[PBEsol+U] TiVO4 [Cmmm], -0.5% biaxial strain in the (010) plane: largest spin moment on one atom = 1.024 μB
[hybrid DFT (HSE06)] HgFeAl4Se8 [F-43m]: largest spin moment on one atom = 3.529 μB
[hybrid DFT (HSE06)] Sr3Fe2O5Br2 [I4/mmm] (remark: not the ground state): largest spin moment on one atom = 3.923 μB; vs measured: ordered moment = 4.07 μB (for Fe, at 2 K, by neutron diffraction, on a powder)
[LDA+U] CrNbO4 [I-4m2]: largest spin moment on one atom = 2.823 μB
[DFT (r2SCAN)] NiO [Fm-3m] (remark: not the ground state): largest spin moment on one atom = 1.706 μB; vs measured: ordered moment = 1.77 μB (for Ni)
[DFT-PBE] Na2CoSnO4 [C2/m]: largest spin moment on one atom = 2.491 μB
[DFT-PBEsol] VPtS2Se2, 2D sheet, on the lattice of SnPtS2Se2: largest spin moment on one atom = 1.133 μB
[DFT-PBEsol] Co3O4 [Fd-3m]: largest spin moment on one atom = 2.184 μB; vs measured: ordered moment = 3.4 μB (spinel, for Co, neutron diffraction)
[DFT (r2SCAN)] CaFeNbO5 [Cc]: largest spin moment on one atom = 3.990 μB
[DFT (LDA)] Bi2FeAlO6 [R3], +1.5% biaxial strain in the (0001) plane: largest spin moment on one atom = 4.084 μB
[optB88-vdW] CuAsF4 [Cmmm], at 8 GPa: largest spin moment on one atom = 0.161 μB
[DFT (r2SCAN)] CoIO4 [Pnma]: largest spin moment on one atom = 2.790 μB
[hybrid DFT (HSE06)] MnBiSbTe4, 2D sheet: largest spin moment on one atom = 4.430 μB
[LAK] HfVO4 [P-4m2]: largest spin moment on one atom = 1.095 μB
[PBE+U] EuCu2Zn3 [Pnma]: largest spin moment on one atom = 6.750 μB
[PBE+U] RbMnCrF6 [Imma]: largest spin moment on one atom = 4.670 μB